Calculated properties

Task: estimate the PET-OMat-S (machine-learned potential) result for WMn2Zn in P4/mmm.
Answer: lowest optical phonon at the zone centre (negative if imaginary) 128.0 cm⁻¹

Q: What does PBEsol give for titanium vanadium ruthenium silicide (Ti3VRu2Si4) in #38 (ε_[010] = +1.5%, uniaxial)?
A: The density of states within about 0.2 eV of the Fermi level is 0.799 states/eV per atom, the largest spin moment on one atom is 0.000 μB, the energy relative to the unstrained cell is 2.749 meV/atom and the uniaxial stress, positive in tension is 4.146 GPa.

Task: estimate the EAM (force field) result for the Fe-Pd-Ni compound Fe4Pd3Ni in #139 ((001) biaxial strain, ε = -1.6%).
Answer: energy relative to the unstrained cell 2.418 meV/atom and mean in-plane stress, positive in tension -2.002 GPa

Task: estimate the DD-PBE0 result for the Li-Ti-Ir-Sn compound LiTiIrSn in #216.
Answer: calculated band gap 1.27 eV

Task: estimate the r2SCAN+rVV10 result for francium potassium manganese fluoride (FrKMnF5) in #47 (remark: doubtful).
Answer: hole mass (harmonic mean over directions) 2.580 m_e

Q: What does r2SCAN give for the V-Rh-Pt compound V4RhPt in #216?
A: The volume is 13.4 Å³/atom.

Task: estimate the r2SCAN result for WNi4 in I4/m (+2.4% uniaxial strain along [110]).
Answer: volume 11.5 Å³/atom
As measured, unstrained WNi4 (I4/m) has a volume of 11.67 Å³/atom (diffraction).

Task: estimate the LDA result for iridium copper oxide (IrCuO4) in #65.
Answer: density of states within about 0.2 eV of the Fermi level 0.831 states/eV per atom and largest spin moment on one atom 0.000 μB

Q: What does PBEsol give for the Mn-Co-Pt-Pd compound Mn2CoPt2Pd3 in #38 (at p = 10 GPa)?
A: The lattice constant a is 3.737 Å, the lattice constant b is 7.575 Å, the lattice constant c is 7.478 Å, the density is 13.78 g/cm³, the mean distance to the nearest neighbour is 2.602 Å and the shortest distance from Pd to its first shell of neighbours is 2.583 Å.

Q: What does PET-OMat-S (machine-learned potential) give for Ge2Si2C in Imm2 (-2.4% biaxial strain in the (100) plane)?
A: The energy relative to the unstrained cell is 12.71 meV/atom and the mean in-plane stress, positive in tension is -4.911 GPa.

Q: What does HSE06 give for Al2B2NAs3 in #38?
A: The density of states within about 0.2 eV of the Fermi level is 0.093 states/eV per atom.

Task: estimate the HSE06 result for Nb3MoAl2C2 in P3m1.
Answer: calculated band gap 0.00 eV

Task: estimate the r2SCAN result for the Mn-Ru-Ga compound MnRu2Ga in #166 ((10-10) biaxial strain, ε = -1.5%).
Answer: density of states within about 0.4 eV of the Fermi level 0.497 states/eV per atom, largest spin moment on one atom 3.002 μB, energy relative to the unstrained cell 8.987 meV/atom and mean in-plane stress, positive in tension -7.518 GPa

Q: What does PBEsol give for Hf3Al2YC5N in #1?
A: The density of states within about 0.4 eV of the Fermi level is 0.413 states/eV per atom.

Task: estimate the r2SCAN result for KZr3O6 in Cm.
Answer: mean distance from the K site to its 4 nearest neighbours 2.510 Å

Q: What does r2SCAN give for scandium indium nitride (Sc2InN) in #166 (ε_[0001] = +2%, uniaxial)?
A: The mean transverse strain is -0.321 %.